Simulation summary

Within SCAN+rVV10, Hf3NbC2Si2 (P3m1) is found to have a ΔEf of -0.80 eV/atom.
Within PET-MAD-S 1.6 (machine-learned potential), HfNb2N (P4/nmm) (+1% biaxial strain in the (001) plane) is found to have a strain energy per atom of 2.199 meV/atom and a mean in-plane normal stress in the tension-positive convention of 2.294 GPa.
Within r²SCAN+rVV10, PtNi3 (R-3m) is found to have a total magnetic moment per atom of 0.73 μ_B/atom. In experiments on Ni0.75Pt0.25 (alloy), the saturation moment per atom is 0.44 μB.
CsK2As (Fm-3m) was studied in PBEsol+D3, where its ΔEf equals -0.49 eV/atom.
Within r²SCAN, Ti3Ni2PdGe3 (Amm2) is found to have a theoretical density of 7.545 g cm⁻³, an average nearest-neighbor distance of 2.460 Å, a unit-cell parameter a of 3.717 Å, a lattice parameter b of 10.79 Å, a c of 6.423 Å and a mean bond length at the Pd site for 4-fold coordination of 2.513 Å.
La2Ni2AlSi (P4mm) was studied in PET-OMat-S (machine-learned potential), where its elastic stiffness coefficient c44 equals 12.04 GPa, its polycrystalline Poisson's ratio ν (Hill average) equals 0.332, its vL (polycrystal) equals 3.756 km s⁻¹, its transverse sound velocity vt of the polycrystalline aggregate equals 1.883 km s⁻¹ and its elastic Debye temperature θD equals 228.2 K.
LaCoAgSi2 (F222) was studied in HSE, where its total magnetic moment per atom equals 0.35 μ_B/atom.
W3MoS4O4 (Pm) (-3% uniaxial strain along [100]) was studied in r²SCAN+D3(BJ), where its strain energy per atom equals 14.38 meV/atom and its axial stress under uniaxial loading (tensile positive) equals -10.59 GPa.
Within r²SCAN, Mg2HfTiN4 (P2/m) (remark: doubtful) is found to have a me* of 0.44 m_e.
Sr4AsSbBr2 (P2/m) was studied in GGA-PBEsol, where its ΔEf equals -1.57 eV/atom.
ScCo2BSi (I4mm) was studied in SevenNet-l3i5 (machine-learned potential), where its elastic stiffness coefficient c44 equals 77.50 GPa, its polycrystalline Poisson's ratio ν (Hill average) equals 0.336, its vL (polycrystal) equals 7.287 km s⁻¹, its transverse sound velocity vt of the polycrystalline aggregate equals 3.624 km s⁻¹ and its elastic Debye temperature θD equals 532.0 K.
Within GGA-PBEsol, BaLuPd2P2 (P-3m1) is found to have a B0 of 98 GPa.
Within r²SCAN, RbLi2Sb (R-3m) is found to have a harmonic mean of the directional hole effective masses of 0.346 m_e.
InNbO4 (Cmmm) was studied in GGA-PBEsol, where its mean atomic volume equals 12.3 Å3/atom. Measurements on InNbO4 (P2/c) find a volume of 11.96 Å³/atom (diffraction).
Within optPBE-vdW, BaAg2SiS3Se (P1) is found to have a ΔEf of -0.98 eV/atom.
RbBaAs (P4/nmm) (on the lattice of RbBaSb) was studied in MGGAC, where its theoretical energy gap equals 1.27 eV.
Within r²SCAN+D3(BJ), cubic AlAs is found to have a ΔEf of -0.61 eV/atom. Experiment gives it a formation enthalpy of -27.8 kcal/mol (298 K).
SrZn2AlGe (I4mm) was studied in LDA, where its mean atomic volume equals 19.0 Å3/atom.
Cs2LiAuF6 (I4/mmm) (+4.5% shear strain between [110] and [001]) was studied in GGA-PBEsol, where its strain energy per atom equals 1.646 meV/atom and its σ_shear equals 0.678 GPa.
Within GGA-PBEsol, BaMg3Se4 (P6_3/mmc) (remark: without LO-TO splitting) is found to have a maximum zone-center phonon frequency (no LO-TO splitting) of 302 cm^-1.
Within GGA-PBEsol, AgZn2BO4 (I-42m) is found to have a ΔEf of -1.51 eV/atom.
Within GGA-PBEsol, BiO2 (C2/c) (+1% uniaxial strain along [001]) is found to have a static k value of 30.0.
Cu2HgSiSTe2Se (Cm) (+2.4% shear strain between [001] and [010]) was studied in HISS, where its theoretical energy gap equals 1.34 eV.
Within mBJ, MgLaAgP2 (P3m1) (on the lattice of MgLaAuP2) is found to have a theoretical minimum direct band gap of 1.806 eV.